DFT results

| formula | space group | system | functional | remark | result | observed |
|---|---|---|---|---|---|---|
| VHfO$_{4}$ | P$\bar{4}$2$_{1}$m | -2% biaxial strain in the (001) plane | PBEsol | - | density of states within about 0.4 eV of the Fermi level 0.349 states/eV per atom; spin polarisation near the Fermi level 95.99 %; largest spin moment on one atom 0.986 μB; energy relative to the unstrained cell 11.47 meV/atom; mean in-plane stress, positive in tension -8.205 GPa | - |
| 21R-SiC | - | +0.75% uniaxial strain along [0001] | PET-OMat-S (machine-learned potential) | - | energy relative to the unstrained cell 0.860 meV/atom; uniaxial stress, positive in tension 3.657 GPa | - |
| TiHfS$_{4}$ | P2$_{1}$/m | - | PBE | doubtful | hole mass (harmonic mean over directions) 0.363 m_e | - |
| scheelite-type WPbO$_{4}$ | - | - | r2SCAN | - | formation energy -2.1 eV per atom | formation enthalpy -1121 kJ/mol (298 K, Kubaschewski's thermochemical tables) |